We ran PBE on C substituting for N in rock-salt HfN (space group Fm-3m) (1 in 16) and found that its cell parameter a is 4.549 Å, its average distance from the dopant site to its 6 nearest neighbors is 2.255 Å and its ΔV<sub>atom</sub>/V<sub>atom</sub> is 0.465 %. When orthorhombic Si<sub>3</sub>GeSn<sub>2</sub> (space group Imm2, #44) is calculated with GLLB-SC, the directionally averaged hole effective mass (harmonic mean) is 0.132 m_0. We ran PBE on a neutral Co interstitial in cubic Ni<sub>3</sub>CoSi<sub>8</sub> (space group Pm-3m, #221) (24-site supercell) and found that its maximum host-atom displacement is 2.663 Å. When a substitutional La impurity at the Hf site (site 3 of 3) in trigonal HfSiC<sub>2</sub> (space group P3m1, #156) (substituted fraction x = 1/12) is calculated with PBEsol, the cell parameter a is 3.303 Å, the cell length c is 16.69 Å, the average distance from the dopant site to its 4 nearest neighbors is 2.332 Å and the ΔV<sub>atom</sub>/V<sub>atom</sub> is 1.537 %. We ran PET-OMAD-S (machine-learned potential) on the (100) facet of orthorhombic Zn<sub>2</sub>HgS<sub>2</sub>Se (space group Imm2, #44) (5.9-Å-thick slab) and found that its surface energy σ is 0.4 J m-2. In the lab, VO2 (P21/c) shows a work function of 4.81 eV. When the (010) surface of VO2 (space group Pnma) (5.7 Å film) is calculated with PBEsol, the work function is 4.8 eV. When LaBiO2I2 (space group P4mm) is calculated with PBE+D3(BJ), the cell parameter a is 4.078 Å, the cell length c is 9.049 Å, the volumetric mass density is 6.993 g/cm³, the average nearest-neighbor distance is 2.720 Å and the average spacing between neighboring layers is 9.049 Å. Experiment gives FeSe (P4/nmm) a work function of 5.05 eV (on the (001) face, by laser photoemission, on a cleaved crystal). We ran PBE on an isolated sheet of tetragonal FeSe (space group P4/nmm, #129) (2 monolayers) (remark: doubtful) and found that its work function is 4.3 eV. When the (111) facet of antifluorite PbMg<sub>2</sub> (15.9-Å-thick slab) is calculated with PBE, the density of states within about 0.2 eV of the Fermi energy is 0.090 states/eV per atom. Measurements on TiSrO3 (I4/mcm) find a band gap of 3.22 eV (perovskite, single crystal, 8 K, photoluminescence). When antiferrodistortive TiSrO<sub>3</sub> is calculated with PBE, the theoretical band gap is 1.9 eV. When an isolated sheet of hexagonal BiTeCl (space group P6<sub>3</sub>mc, #186) (1L) is calculated with r2SCAN+D3(BJ) (remark: doubtful), the valence band maximum below the vacuum level is 7.1 eV. When rhombohedral Sc<sub>2</sub>GaInO<sub>6</sub> (space group R3, #146) is calculated with SevenNet-l3i5 (machine-learned potential), the C44 is 67.51 GPa, the ω<sub>max</sub>(Γ) of the simulation cell is 611.8 cm-1, the polycrystalline Poisson's ratio ν (Hill average) is 0.325, the polycrystalline P-wave velocity is 7.103 km/s, the polycrystalline shear wave velocity is 3.616 km/s and the Debye temperature from elastic wave velocities is 529.8 K. When the (110) facet of tetragonal AlSc<sub>4</sub>N<sub>5</sub> (space group I4/m, #87) (14.7-Å-thick slab) is calculated with PBEsol, the E<sub>vac</sub> − E<sub>CBM</sub> is 3.0 eV. We ran HSE06@PBE on an isolated sheet of MoSnHfS<sub>6</sub> and found that its valence band maximum below the vacuum level is 5.7 eV. When cubic Sc<sub>4</sub>AsP<sub>3</sub> (space group Pm-3m, #221) is calculated with r2SCAN, the volumetric mass density is 3.739 g/cm³, the average nearest-neighbor distance is 2.682 Å, the cell parameter a is 5.365 Å, the average distance from As to its 6 nearest neighbors is 2.682 Å and the average distance from P to its 6 nearest neighbors is 2.682 Å. We ran r2SCAN+D3(BJ) on Nb substituting for W (site 2 of 3) in W3MoS8 (space group Pmm2) (1 in 6) and found that its substitution energy E<sub>sub</sub> is -0.9 eV. We ran r2SCAN on neutral C at an interstitial site in cubic YB<sub>6</sub> (space group Pm-3m, #221) (28-site supercell) and found that its maximum host-atom displacement is 0.409 Å. We ran r2SCAN on tetragonal Ta<sub>2</sub>RuFePb<sub>4</sub>O<sub>12</sub> (space group I4/mmm, #139) and found that its E<sub>f</sub> is -1.9 eV per atom. We ran PBEsol on a (100)-cut slab of WNbSi<sub>4</sub> (film thickness ca. 8 Å, Miller indices {001} in the underlying tetragonal lattice, As substitution at the outermost Si positions) and found that its average nearest-neighbor distance is 2.629 Å, its geometric thickness (center to center of the outermost atoms) is 6.834 Å and its shortest interatomic distance between a substituted site and the remainder of the film is 2.651 Å. When a sheet of ScGe2SbS5 (space group P3m1) (1 layer) is calculated with rev-vdW-DF2 (remark: doubtful), the E<sub>vac</sub> − E<sub>CBM</sub> is 5.7 eV. When tetragonal Sn<sub>3</sub>ZrSr<sub>4</sub>O<sub>12</sub> (space group P4/m, #83) is calculated with LDA, the conduction-band effective mass is 0.40 m_0. We ran PBE on the (110) facet of cubic Re<sub>2</sub>MoTi (space group Fm-3m, #225) (8.8-Å-thick slab) and found that its density of states within about 0.2 eV of the Fermi energy is 0.864 states/eV per atom. We ran PBE on neutral Cu at an interstitial site in rhombohedral Bi<sub>2</sub>SnMg (space group R3m, #160) (28-site supercell) and found that its density of states within about 0.4 eV of the Fermi energy is 0.239 states/eV per atom. We ran SCAN on a neutral Si vacancy in fluorite-type NiSi<sub>2</sub> (24-site supercell) and found that its density of states within about 0.4 eV of the Fermi energy is 0.243 states/eV per atom.